DFT results

GGA-PBEsol predicts that monoclinic NaOH (P21/m) has a lowest optical phonon at the zone centre (negative if imaginary) of -373.5 cm⁻¹, a mean electronic relative permittivity of 2.437 and a long-wavelength refractive index (mean over directions) of 1.561. Experiment gives NaOH (orthorhombic, Cmcm) a refractive index of 1.472 (at 589 nm, greatest principal value). PET-OMat-S (machine-learned potential) gives FeLaS₃ (#221) a formation energy of -1.1 eV per atom. GGA-PBEsol gives rocksalt CsCl (#225) a volume of 41 Å³ per atom. As measured, it has a volume of 43.24 Å³/atom (diffraction). GGA-PBEsol predicts that VRuCN (#186) has a density of states within about 0.2 eV of the Fermi level of 0.645 states/eV per atom. PBE+D3(BJ) gives YTaIBr7 (P1) a calculated smallest direct gap of 1.363 eV. GGA-PBEsol predicts that Al₆NbMo (#12) (under 8 GPa) has a calculated band gap of 0.0 eV. PET-OMAD-S (machine-learned potential) gives rutile-type IrO₂ (uniaxial [001] strain of -2%) an energy relative to the unstrained cell of 6.009 meV/atom and a uniaxial stress, positive in tension of -9.160 GPa. r²SCAN predicts that RhIr (#123) ((001) in-plane biaxial strain of -2.25%) has a lowest optical phonon at the zone centre (negative if imaginary) of 167.8 cm⁻¹. PET-OMat-S (machine-learned potential) predicts that SbAlPAs (#9) (remark: doubtful: it relaxed to a cell whose proportions differ from the given one's by over 8%) has a volume of 24 Å³ per atom. GGA-PBEsol gives HfZrW2Mo2 (Imm2) (+1.5% biaxial strain in the (001) plane) a lattice constant a of 5.384 Å, a lattice constant b of 5.434 Å, a lattice constant c of 7.413 Å, a density of 12.70 g/cm³, a mean distance to the nearest neighbour of 2.804 Å and a shortest distance from Zr to its first shell of neighbours of 3.088 Å. GGA-PBEsol predicts that ordered Ga₀.₅AlIn₀.₅O₃ (#146) (+2.25% [1-100]/[0001] shear strain) (remark: doubtful) has a hole mass (harmonic mean over directions) of 1.798 m_e. GGA-PBE gives CuZn2O3 (I-4m2) a net magnetic moment of 0.0 μB per atom. SCAN gives Nb₃Hf₂N₅ (#139) (remark: doubtful: it includes the strain energy of another functional's geometry) a formation energy of -1.4 eV per atom. DFT-LDA gives Ti₂CaGeO₆ (#225) (remark: doubtful) a hole mass (harmonic mean over directions) of 1.242 m_e. GGA-PBEsol predicts that BiInAu₄ (#146) (uniaxial [0001] strain of +3%) has a calculated band gap of 0.0 eV. GGA-PBEsol predicts that an ultrathin sheet of GaTe has a mean distance to the nearest neighbour of 2.551 Å, a height between the outermost atoms of 4.989 Å, a lattice constant a of 4.052 Å and a mean distance from the Te site to its 3 nearest neighbours of 2.665 Å. r²SCAN gives α-Mg (remark: without LO-TO splitting) a highest zone-center phonon frequency of 268 cm⁻¹. When Mg (P63/mmc) is measured, the highest zone-centre phonon is 241 cm⁻¹ (hcp, 290 K, Γ3+ mode, from force-constant fit to measured phonon data). DFT-LDA predicts that Ga₂LiAs₂ (#65) has a volume of 18 Å³ per atom. GGA-PBEsol predicts that PbZrBa₂O₆ (#225) ((001) in-plane biaxial strain of -1%) has an energy relative to the unstrained cell of 3.034 meV/atom and a mean in-plane stress, positive in tension of -3.224 GPa. GGA-PBE gives VHfTe₄ (#10) a density of states within about 0.2 eV of the Fermi level of 0.534 states/eV per atom, a spin polarisation near the Fermi level of 63.31 % and a largest spin moment on one atom of 1.519 μB. GGA-PBE predicts that CuAgLi₄As₂ (#160) has a density of 4.938 g/cm³, a mean distance to the nearest neighbour of 2.616 Å, a lattice constant a of 4.359 Å, a lattice constant c of 21.39 Å and a mean distance from the As site to its 14 nearest neighbours of 2.850 Å. GGA-PBE predicts that In2GaAlSb4 (Cm) (+4.5% biaxial strain in the (001) plane, other dimensions held) has a mean distance to the nearest neighbour of 2.811 Å, a shortest distance from Al to its first shell of neighbours of 2.743 Å and a longest distance from Al to its first shell of neighbours of 2.820 Å. PET-OMat-S (machine-learned potential) predicts that TiNbMoAl (F-43m) (remark: without LO-TO splitting) has a highest zone-center phonon frequency of 319 cm⁻¹. GFN1-xTB (tight binding) predicts that WMo3S8 (P-6m2) (remark: doubtful: it relaxed to a cell whose proportions differ from the given one's by over 8%) has an elastic constant C13 of 12.23 GPa, an elastic constant C33 of 82.65 GPa, an elastic constant C44 of 7.82 GPa and a Poisson's ratio (Hill average) of 0.291. PET-OMat-S+D3(BJ) (machine-learned potential) gives Janus SnSSe (#156) (P3m1 ordered phase, 50% dissimilar pairs) a volume of 24 Å³ per atom. r²SCAN predicts that Ta₂VC₃ (#164) has a volume of 10 Å³ per atom. GGA-PBE gives Pt₃CoGe₄ (#6) ((010) in-plane biaxial strain of +1.6%) a lattice constant a of 5.698 Å, a lattice constant b of 3.609 Å, a lattice constant c of 6.257 Å, a density of 12.06 g/cm³, a mean distance to the nearest neighbour of 2.461 Å and a shortest distance from Pt to its first shell of neighbours of 2.431 Å. GGA-PBE gives Zn6B2C3O3 (Pmm2) (at 12 GPa) a longest distance from C to its first shell of neighbours of 2.438 Å and a change in volume of -13.91 %. r²SCAN gives Cd6HgSeTe6 (Cm) a density of 5.943 g/cm³, a mean distance to the nearest neighbour of 2.789 Å, a lattice constant a of 19.99 Å, a lattice constant b of 4.603 Å, a lattice constant c of 11.26 Å and a β of the conventional cell of 111.9 °. PET-OMat-S (machine-learned potential) gives V₂TaK₃O₉ (#123) a volume of 12 Å³ per atom. PET-OMat-S (machine-learned potential) gives La₄C₂N₅ (#12) a formation energy of -1.1 eV per atom. GFN1-xTB (tight binding) predicts that MoSSe (#156) (remark: doubtful: it relaxed to a cell whose proportions differ from the given one's by over 8%) has a volume of 19 Å³ per atom.